First-principles data

Task: estimate the DFT-LDA result for AuCu2 [I4/mmm] (+1% uniaxial strain along [110]).
Answer: DOS within ~0.2 eV of E<sub>F</sub> 0.296 states/eV per atom and ⟨v<sub>F</sub>⟩ 10.37 10⁵ m/s

Task: estimate the DFT (PBEsol) result for LuGaO<sub>3</sub> [P6<sub>3</sub>/mmc].
Answer: heat of formation -2.75 eV/atom

Q: What does PET-OMat-S (machine-learned potential) give for AlSb [F-43m]?
A: The V/N is 30.2 Å3/atom.
Measurements on it find a volume of 28.86 Å³/atom (diffraction).

Task: estimate the DFT (PBEsol) result for HfSnGe<sub>2</sub>O<sub>8</sub> [I-4] (+0.8% strain applied along the [001] axis).
Answer: mean lateral strain ε<sub>lat</sub> -0.180 %

Q: What does PET-OMat-S (machine-learned potential) give for SbNbTe<sub>5</sub> [Pm] (remark: without LO-TO splitting)?
A: The ω<sub>max</sub>(Γ) is 280 cm^-1.

Q: What does CHGNet 0.3.0 (machine-learned potential) give for R-phase bismuth ferrite?
A: The V/N is 12.8 Å3/atom.
When it is measured, the volume is 12.47 Å³/atom (295 K, diffraction).

Task: estimate the DFT (PBEsol) result for Ge<sub>3</sub>Si [R3m] (-2.25% equibiaxial strain in (0001), other strain components zero).
Answer: average nearest-neighbor distance 2.380 Å, smallest first-neighbour distance of silicon 2.374 Å and maximum distance from Si to its first-shell neighbors 2.378 Å

Q: What does DFT (PBE) give for Mg<sub>3</sub>Zn<sub>5</sub>O<sub>8</sub> [Pm] ((001) in-plane biaxial strain of -1%)?
A: The lattice parameter a is 5.527 Å, the lattice parameter b is 6.514 Å, the c-axis length is 5.678 Å, the crystallographic density D<sub>x</sub> is 4.288 g cm⁻³, the average nearest-neighbor distance is 1.963 Å and the smallest first-neighbour distance of magnesium is 1.957 Å.

Task: estimate the DFT (PBEsol) result for CdZn<sub>3</sub>S<sub>4</sub> [Pm] ((100) in-plane biaxial strain of -0.8%).
Answer: computed VBM–CBM gap 1.68 eV
Experimentally, Cd0.25Zn0.75S (alloy, P63mc) has a band gap of 3.2 eV (film, optical absorption).

Q: What does DFT (PBE) give for indium [Im-3m]?
A: The V/N is 27.9 Å3/atom.
As measured, In (I4/mmm) has a volume of 26.02 Å³/atom (diffraction).

Q: What does DFT (PBE) give for In2O3 [Pbcn] (+4.5% shear strain between [010] and [100])?
A: The average nearest-neighbor distance is 2.165 Å, the smallest first-neighbour distance of indium is 2.154 Å and the maximum distance from In to its first-shell neighbors is 2.365 Å.

Q: What does SevenNet-0 (machine-learned potential) give for nickeline (NiAs) [P63/mmc] (-1.6% biaxial strain in the (0001) plane)?
A: The strain-induced change in total energy is 4.474 meV/atom and the half-trace of the in-plane stress tensor (compression negative) is -3.096 GPa.

Q: What does MACE-MPA-0 (machine-learned potential) give for Zr<sub>5</sub>C<sub>2</sub>As<sub>3</sub> [R-3m]?
A: The lowest zone-center optical phonon frequency (negative if imaginary) is 76.01 cm^-1.

Task: estimate the DFT (PBEsol) result for Ni<sub>3</sub>Pt [R-3m].
Answer: magnetic moment 0.57 μB per atom
Experimentally, Ni0.75Pt0.25 (alloy) has a saturation moment per atom of 0.44 μB.

Task: estimate the DFT (PBE) result for cubic strontium titanate [Pm-3m] (3 GPa).
Answer: bulk modulus B 183 GPa
In experiments on SrTiO3 (cubic perovskite, Pm-3m) at ambient pressure, the bulk modulus is 177 GPa (resonant ultrasound spectroscopy).

Task: estimate the r2SCAN meta-GGA result for Ge2STe [Cm] (at 4 GPa).
Answer: V/N 22.3 Å3/atom

Q: What does PET-OMAD-S (machine-learned potential) give for GeSi<sub>3</sub> [R3m]?
A: The lowest zone-center optical phonon frequency (negative if imaginary) is 84.54 cm^-1.

Q: What does DFT (PBE) give for VSn<sub>2</sub>S<sub>2</sub>Se<sub>4</sub> [C2/m]?
A: The magnetic moment is 0.12 μB per atom.

Q: What does DFT (PBEsol) give for CdZnSeO [I212121]?
A: The V/N is 18.9 Å3/atom.

Q: What does SevenNet-0 (machine-learned potential) give for HfZrGeO6 [P3m1]?
A: The V/N is 10.6 Å3/atom.

Task: estimate the PET-MAD-S 1.6 (machine-learned potential) result for GaSc<sub>5</sub>N<sub>6</sub> [Cm].
Answer: heat of formation -1.80 eV/atom

Task: estimate the DFT (PBE) result for GeSi<sub>13</sub> [R3m] ((0001) in-plane biaxial strain of +1%).
Answer: average electron effective mass 0.28 m_0

Task: estimate the DFT (PBE) result for TiPtSi [Pnma] (same cell size and shape as ZrPtSi).
Answer: DOS within ~0.4 eV of E<sub>F</sub> 0.575 states/eV per atom

Task: estimate the PET-OMAD-S (machine-learned potential) result for PbSnHf<sub>2</sub>O<sub>6</sub> [P4/mmm].
Answer: V/N 13.8 Å3/atom